Computed values

| Formula | Symmetry | Case | experiment | Functional | Remark | Result |
|---|---|---|---|---|---|---|
| Al4P3As | Amm2 | on the lattice of Al4P3Sb | - | PET-OMAD-S (machine-learned potential) | - | softest optical mode frequency at q = 0 (negative if unstable) 84.97 cm-1 |
| FeSi-type cobalt monogermanide | - | - | - | PET-OMat-S (machine-learned potential) | - | bulk elastic modulus 147 GPa |
| F14Na2NiV2 | C2/m | - | - | PBE+U | - | E_f -2.67 eV per atom |
| LiCrS2 | C2/m | +0.8% biaxial strain in the (001) plane | - | MACE-MPA-0 (machine-learned potential) | - | energy relative to the unstrained structure 1.167 meV/atom; average in-plane stress (tensile positive) 1.457 GPa |
| Cd2Ge | Fm-3m | - | - | r2SCAN | - | ρ_calc 7.096 g/cm^3; nearest-neighbor distance averaged over all atoms 2.828 Å; lattice parameter along the a axis 6.530 Å; average of the 4 shortest interatomic distances from the Cd site 2.828 Å |
| C11b NbSi2 | I4/mmm | -0.5% biaxial strain in the (001) plane | unstrained NbSi2 (P6222): density 5.7 g/cm³ (X-ray) | LDA | - | lattice parameter along the a axis 3.228 Å; c-axis lattice parameter 8.184 Å; ρ_calc 5.807 g/cm^3; nearest-neighbor distance averaged over all atoms 2.651 Å; d_min(Nb–first shell) 2.667 Å; longest Nb–X distance (X = first-shell neighbor) 2.713 Å |
| orthorhombic nickel germanide | - | applied [100]–[010] shear of +2.25% | - | PBEsol | - | nearest-neighbor distance averaged over all atoms 2.324 Å; d_min(Ni–first shell) 2.324 Å; longest Ni–X distance (X = first-shell neighbor) 2.770 Å |
| C5Mo2Ta3 | Immm | +2% biaxial strain parallel to (100), zero out-of-plane strain | - | MACE-MPA-0 (machine-learned potential) | - | energy relative to the unstrained structure 21.67 meV/atom; average in-plane stress (tensile positive) 14.92 GPa |
| O6Pb2SnTi | Pmm2 | +0.5% [100] uniaxial strain | - | PBE | - | longest Pb–X distance (X = first-shell neighbor) 2.899 Å; average Poisson strain -0.312 % |
| LuBa2Cu3O6 | P4/mmm | +2.4% uniaxial strain along [001] | unstrained LuBa2Cu3O6 (P4/mmm): volume 14.55 Å³/atom (diffraction) | PW91 | - | volume per atom 15.3 A^3/atom |
| Mg2O3Zn | P-3m1 | -0.8% [0001] uniaxial strain | - | GW (G0W0 from PBE) | - | computed Eg 5.29 eV |
| TiSiO4 (titanium orthosilicate) | Cmmm | with the lattice vectors of SnSiO4 | - | GW (G0W0 from PBE) | - | computed min. direct gap 2.637 eV |
| CaSrRu2O6 | Imm2 | - | - | SevenNet-0 (machine-learned potential) | - | softest optical mode frequency at q = 0 (negative if unstable) 43.25 cm-1 |
| CoO4Y2 | I4/mmm | - | - | PBE | - | volume per atom 11.9 A^3/atom |
| orthorhombic silicon diselenide | Ibam | -1.5% (001) biaxial strain | unstrained SiSe2 (Ibam): volume 28.28 Å³/atom (diffraction) | PBEsol+D3 | doubtful: it relaxed to a cell whose proportions differ from the given one's by over 8% | volume per atom 24.9 A^3/atom |
| double perovskite La2MgO6Ti | - | at 3 GPa | - | vdW-DF2 | - | conduction-band effective mass 2.27 m₀ |